r2SCAN+U predicts that RbCrHfF₇ in Cmcm (remark: the magnetic order is undecided) has a largest atomic moment of 3.16 μB, a magnetisation of 0.00 T and a lead of parallel spins over the best other order of 0.0 meV per magnetic atom.
r²SCAN gives LiFe₂Pd₆Ge₄ in P6/mmm a largest atomic moment of 3.45 μB, a magnetisation of 0.00 T, a size of the spin polarisation at Fermi level of 0.0 % and a lead of parallel spins over the best other order of -90 meV per magnetic atom.
r2SCAN+U+rVV10 gives Hg₂MnI₆ in P4₂/nmc a largest atomic moment of 4.51 μB, a magnetisation of 0.00 T and a lead of parallel spins over the best other order of -30 meV per magnetic atom.
r2SCAN+U predicts that LiBaMnO3 in Immm has a largest atomic moment of 3.22 μB and a magnetisation of 0.52 T.
r²SCAN gives Fe₂As in Amm2 a largest atomic moment of 2.92 μB, a magnetisation of 0.52 T, a size of the spin polarisation at Fermi level of 49 % and a lead of parallel spins over the best other order of -21 meV per magnetic atom. In experiments on Fe2As (P4/nmm), the ordered moment is 2.05 μB (for Fe, on the Fe site with the larger moment).
r²SCAN gives YTiGe in P4/nmm a largest atomic moment of 0.75 μB, a magnetisation of 0.09 T, a size of the spin polarisation at Fermi level of 35 % and a lead of parallel spins over the best other order of 39 meV per magnetic atom.
r²SCAN predicts that Na₂CoO₃ in Cm (remark: the magnetic order is undecided) has a largest atomic moment of 0.69 μB, a magnetisation of 0.19 T, a size of the spin polarisation at Fermi level of 100 % and a lead of parallel spins over the best other order of 1 meV per magnetic atom.
r²SCAN gives double perovskite Ca₂FeReO₆ a largest atomic moment of 3.73 μB, a magnetisation of 0.31 T, a size of the spin polarisation at Fermi level of 100 % and a lead of parallel spins over the best other order of 28 meV per magnetic atom. Measurements on Ca2FeReO6 (P21/c) find an ordered moment of 4 μB (monoclinic double perovskite, low-temperature phase 1, for Fe, 2 K, neutron powder diffraction) and a saturation moment per atom of 0.312 μB (polycrystal, 4 K, extraction magnetometry at 30 T).
r²SCAN predicts that MnFeGe in P4/nmm has a largest atomic moment of 3.27 μB, a magnetisation of 1.57 T, a size of the spin polarisation at Fermi level of 15 % and a lead of parallel spins over the best other order of 11 meV per magnetic atom.
r²SCAN gives La₄Co₄O₁₁ in Pm a largest atomic moment of 2.22 μB, a magnetisation of 0.00 T and a lead of parallel spins over the best other order of -28 meV per magnetic atom.
r²SCAN gives LiNiSi2O6 in C2/c a largest atomic moment of 0.90 μB, a magnetisation of 0.12 T and a lead of parallel spins over the best other order of 1 meV per magnetic atom.
r²SCAN predicts that CuUN₂ in R3̄m has a largest atomic moment of 0.96 μB, a magnetisation of 0.00 T and a lead of parallel spins over the best other order of -11 meV per magnetic atom.
r²SCAN gives NaMnInS₃ in Cmcm a largest atomic moment of 4.03 μB, a magnetisation of 0.00 T and a lead of parallel spins over the best other order of -108 meV per magnetic atom.
r2SCAN+U gives KTi₂F₆ in Fm3̄m a largest atomic moment of 1.29 μB, a magnetisation of 0.26 T and a lead of parallel spins over the best other order of 8 meV per magnetic atom.
r²SCAN gives TaVCo in Cmcm a largest atomic moment of 0.48 μB, a magnetisation of 0.00 T, a size of the spin polarisation at Fermi level of 0.0 % and a lead of parallel spins over the best other order of 0.0 meV per magnetic atom.
r²SCAN predicts that SrMnRuAs2 in P4/nmm has a largest atomic moment of 3.90 μB, a magnetisation of 0.00 T, a size of the spin polarisation at Fermi level of 0.0 % and a lead of parallel spins over the best other order of -395 meV per magnetic atom.